First-principles data

r²SCAN+rVV10 gives Sr2Zn4Mn2As2Te5 (I-4m2) a shear elastic modulus of 15 GPa and a Young modulus of 41 GPa.

r²SCAN+U predicts that Li₄Mn₃Sn₂O₉ (P6₃cm) has a shear elastic modulus of 40 GPa and a Young modulus of 105 GPa.

r²SCAN+U gives NiGaCrO₄ (Imma) a shear elastic modulus of 89 GPa and a Young modulus of 235 GPa.

r²SCAN+rVV10 predicts that SrGe₄ (P2₁/m) has a shear elastic modulus of 30 GPa and a Young modulus of 75 GPa.

r²SCAN+rVV10 predicts that cubic InP (F4̄3m) has a shear elastic modulus of 34 GPa and a Young modulus of 88 GPa. When it is measured, the shear modulus is 34.3 GPa (isotropic average of measured elastic constants) and the Young's modulus is 89 GPa.

DFT-r2SCAN gives Ni₃Mo₈N₁₂ (P3̄1m) a shear elastic modulus of 179 GPa and a Young modulus of 448 GPa.

DFT-PBEsol predicts that BaSc₂O₄ (Fd3̄m) has a shear elastic modulus of 32 GPa and a Young modulus of 89 GPa.

DFT-PBEsol gives Sc₃ZrCo₃Pd₄Sn₄ (R3m) a shear elastic modulus of 47 GPa and a Young modulus of 126 GPa.

DFT-r2SCAN predicts that Ca₂Bi₂(PO₄)₃Cl (P1) has a shear elastic modulus of 33 GPa and a Young modulus of 84 GPa.

DFT-r2SCAN predicts that Ni3TlPbS2 (R-3m) has a shear elastic modulus of 28 GPa and a Young modulus of 74 GPa.

r²SCAN+rVV10 gives TlIn₃Al₄Se₈ (P1̄) a shear elastic modulus of 24 GPa and a Young modulus of 58 GPa.

r²SCAN+U gives Mn3SiO8 (Immm) a shear elastic modulus of 146 GPa and a Young modulus of 369 GPa.

DFT-r2SCAN gives MgGe(BO₃)₂ (R3̄) a shear elastic modulus of 107 GPa and a Young modulus of 265 GPa.

DFT-PBEsol predicts that NiGa (P213) has a shear elastic modulus of 69 GPa and a Young modulus of 182 GPa.

r²SCAN+U predicts that V₃Tc₂O₁₀ (P4₂/mnm) has a shear elastic modulus of 116 GPa and a Young modulus of 302 GPa.

DFT-r2SCAN predicts that BaO (P6₃mc) has a shear elastic modulus of 9 GPa and a Young modulus of 26 GPa. In experiments on BaO (rock salt, Fm-3m), the shear modulus is 35.37 GPa (298 K, adiabatic, Hill average of single-crystal constants, ultrasonic pulse).